Calculated properties

Formula  Symmetry  Case  Method  Remark  Result  measured
CdSnSTe  Cm, no. 8  -  DFT-PBEsol  -  energy of formation -0.35 eV/atom  -
HfNbRuNi  P4mm, no. 99  -  DFT-PBEsol  -  volume 15.3 Å³/atom  -
Ni4ZnO8  R-3m  -  WC  -  density of states within about 0.4 eV of the Fermi level 0.446 states/eV per atom; spin polarisation near the Fermi level 16.54 %; largest spin moment on one atom 1.396 μB  -
TiMo2TaSi4  Pmm2, no. 25  biaxially strained by +2.4% in the (100) plane  DFT-PBEsol  -  calculated band gap 0.00 eV  -
MgCrSi4O10  P4/ncc, no. 130  -  DFT-HSE06  -  largest spin moment on one atom 3.308 μB  -
RbScGaF7  Immm, no. 71  -  SevenNet-l3i5+D3(BJ) (machine-learned potential)  -  energy of formation -3.27 eV/atom  -
cubic caesium lead bromide  -  +1% [110] uniaxial strain, lateral dimensions fixed  SCAN  -  calculated band gap 1.91 eV  -
Ni5Cu2  Immm  -  DFT-HSE06  -  net moment 0.60 μB/atom  -
MgZn7O8  Cm  -0.8% biaxial strain in the (100) plane  PET-OMAD-S+D3(BJ) (machine-learned potential)  -  energy relative to the unstrained cell 0.769 meV/atom; mean in-plane stress, positive in tension -1.311 GPa  -
ScC2  C2/m  -  SCAN+rVV10  -  density of states within about 0.2 eV of the Fermi level 0.092 states/eV per atom  -
Bi2O3 (bismuth sesquioxide)  P-421c, no. 114  -  vdW-DF-cx  -  mean electron mass 0.41 m_e  -
SnSeO  P31, no. 144  biaxially strained by -0.5% in the (0001) plane  MACE-MPA-0+D3(BJ) (machine-learned potential)  -  volume 24.4 Å³/atom  -
NaLi2AgI4  Aem2, no. 39  -  HSEsol  doubtful: it includes the strain energy of another functional's geometry  energy relative to the I-42m order -0.648 meV/atom  -
TiCuFeAl  F-43m, no. 216  -  DFT-PBEsol  -  density 6.423 g/cm³; mean distance to the nearest neighbour 2.536 Å; lattice constant a 5.856 Å; mean distance from the Cu site to its 8 nearest neighbours 2.536 Å  -
C4H6I2N2Zn  Cmcm, no. 63  under an applied pressure of 0.5 GPa  r²SCAN+D3(BJ)-ATM  -  calculated band gap 4.19 eV  -
B19 TiAu martensite  -  +0.75% [010] uniaxial strain  EAM (force field)  -  energy relative to the unstrained cell 0.197 meV/atom; uniaxial stress, positive in tension 0.493 GPa  -
Ga2TeSe2  P1, no. 1  +2.4% (001) biaxial strain, out-of-plane dimension fixed  GLLB-SC  -  hole mass (harmonic mean over directions) 0.407 m_e  -
UCoGa5  P4/mmm  -  MS-B86bl  -  density of states within about 0.2 eV of the Fermi level 0.622 states/eV per atom  -
cinnabar-type mercury(II) selenide  -  under an applied pressure of 1 GPa  DFT (LDA)  without LO-TO splitting  top optical phonon 210 cm-1  HgSe (F-43m) at ambient pressure: highest zone-centre phonon = 133 cm⁻¹ (90 K, Raman scattering)
MoPt2Se4Te2  Cm, no. 8  -  rev-vdW-DF2  -  lattice constant a 19.14 Å; lattice constant b 3.739 Å; lattice constant c 5.710 Å; density 8.599 g/cm³; mean distance to the nearest neighbour 2.548 Å; β of the conventional cell 92.07 °  -
LaCoSn  P4/nmm, no. 129  -  MACE-MPA-0 (machine-learned potential)  -  lowest optical phonon at the zone centre (negative if imaginary) 53.14 cm⁻¹  -
K4LiCuAsBi  Cm  -  DFT-HSE06  -  energy of formation -0.45 eV/atom  -
C24H18N6  P-1, no. 2  under an applied pressure of 1.5 GPa  HSEsol  -  calculated smallest direct gap 0.519 eV  -
In3GaAl2Sb6  Pmm2, no. 25  -  DFT-r2SCAN  -  calculated smallest direct gap 0.581 eV  -
AlSe2  P-1, no. 2  -  r²SCAN+D3(BJ)  -  calculated smallest direct gap 1.357 eV  -
rock-salt SnSb  Fm-3m  -  vdW-DF-C09  -  transverse speed of sound in a polycrystal 1.993 km/s; elastic Debye temperature 215.2 K  SnSb (rhombohedral, incommensurately modulated superlattice, R-3m): Debye temperature = 208 K (calorimetric, specific heat)
Heusler MnCo2Si  -  -  DFT (LDA)  -  net moment 1.25 μB/atom  saturation moment per atom = 1.25 μB (L2_1 Heusler)
Sr2Ge3Se8  C2/m, no. 12  -  MACE-MPA-0 (machine-learned potential)  doubtful: it relaxed to a cell whose proportions differ from the given one's by over 8%; without LO-TO splitting  top optical phonon 195 cm-1  -
Lu8Fe2InGa5  I4/mmm, no. 139  -  PET-OMat-S (machine-learned potential)  -  volume 20.8 Å³/atom  -
Ce2YMn4Sn4  Immm, no. 71  -  DFT-r2SCAN  doubtful  density of states within about 0.4 eV of the Fermi level 0.959 states/eV per atom; spin polarisation near the Fermi level -59.90 %; largest spin moment on one atom 3.662 μB  -
InGa4N5  Cm  at 6 GPa  PET-OMAD-S (machine-learned potential)  -  volume 11.7 Å³/atom  -
La3S4  I-43d  -  MACE-MPA-0 (machine-learned potential)  -  volume 23.6 Å³/atom  volume = 23.76 Å³/atom (diffraction)